Computed values

3R-MoSe₂, [1-100] axis strained uniaxially by +1.5%; DD-RSH-CAM; computed smallest direct gap 1.941 eV; vs measured: unstrained MoSe2 (P63/mmc): smallest direct gap = 1.57 eV (300 K, A exciton transition energy, exciton binding not added)
BSF (space group R3m), on the lattice of BSeF; HSE06+D3(BJ); computed smallest direct gap 5.258 eV
AgF₅GaRb (space group Pmmm, orthorhombic); r2SCAN+D4; computed smallest direct gap 3.694 eV
Cd₂GeO₄ (space group C2/m, monoclinic), fixed Cd₂HfO₄ cell; MVS; computed smallest direct gap 0.841 eV
CaMg₂O₈P₂ (space group P-3, trigonal); PBEsol; computed smallest direct gap 4.955 eV
F₆InNb (space group Fm-3m, cubic); evGW0@PBEsol; computed smallest direct gap 8.128 eV
CdMg₃S₃Te (space group R3m, rhombohedral); r2SCAN50; computed smallest direct gap 4.915 eV
Ge₃Ru₂ (space group P-4c2, tetragonal), under biaxial strain of +3% in the (001) plane; HSE06; computed smallest direct gap 0.527 eV; energy relative to the unstrained cell 29.20 meV/atom; mean in-plane stress, positive in tension 9.981 GPa; vs measured: unstrained Ge3Ru2 (tetragonal (high-temperature), P-4c2): band gap = 0.34 eV (high-temperature phase, from resistivity, resistivity vs temperature)
GaNbO₄ (space group C2/m, monoclinic), under biaxial strain of +1.5% in the (001) plane; TASK; computed smallest direct gap 4.710 eV
MgO₅Zn₄ (space group C2/m, monoclinic); DD-RSH-CAM; computed smallest direct gap 5.110 eV; vs measured: Zn0.8Mg0.2O (alloy, Fm-3m): smallest direct gap = 4.73 eV (film, abstract says band gap)
AlCu₂Se₄Tl (space group I-4, tetragonal); HSE12s; computed smallest direct gap 0.866 eV
chalcopyrite AgGaTe₂; DD-RSH-CAM; computed smallest direct gap 1.355 eV; vs measured: band gap = 1.32 eV (chalcopyrite, 300 K)